Computed values

compound, symmetry, system, theory, remark, result, measured
BaWO3, Pm-3m, -, SCAN, -, volume 13.2 A^3/atom, -
ZnSnS₂, #166, -, MACE-MPA-0 (machine-learned potential), -, formation energy from the elements -0.40 eV/atom, -
Cd2Si2P3As, C2, -, LDA, -, formation energy from the elements -0.18 eV/atom, -
CoVSi, #216, +1.6% biaxial strain in the (001) plane, LDA, without LO-TO splitting, highest-frequency Γ mode without LO–TO splitting 381 cm^-1, -
CuAg₂, #140, -, HSE06, -, "near-Fermi-level density of states (DOS, window half-width ≈ 0.2 eV) 0.263 states/eV per atom", -
Ag₅Sr, #216, -, PBEsol, -, volume 20.1 A^3/atom, Ag5Sr (P6/mmm): volume = 21.29 Å³/atom (diffraction)
lanthanum fluoride selenide, #166, -, LAK, -, average electron effective mass 0.83 mₑ, -
GeSbTe₃, #160, -0.8% uniaxial strain along [1-100], rVV10, -, min. optical phonon freq. at Γ (imag. as negative) 37.32 cm^-1, -
AlCo3Pt2, P2/m, on the lattice of FeCo3Pt2, PET-OMat-S (machine-learned potential), -, min. optical phonon freq. at Γ (imag. as negative) 64.92 cm^-1, -
InGeGaTe₃, #107, +2% biaxial strain in the (100) plane, r2SCAN, "doubtful: the average over energy may be far from the value at the Fermi level itself, and can even change the other way", "near-Fermi-level density of states (DOS, window half-width ≈ 0.2 eV) 0.337 states/eV per atom", -
CaO, P63/mmc, -, PET-OMAD-S (machine-learned potential), -, bulk modulus 92 GPa, "CaO (lime, Fm-3m): bulk modulus = 111 GPa (298 K, isothermal)"
PtSrSi₃, #42, -, HSEsol, -, volume 18.0 A^3/atom, -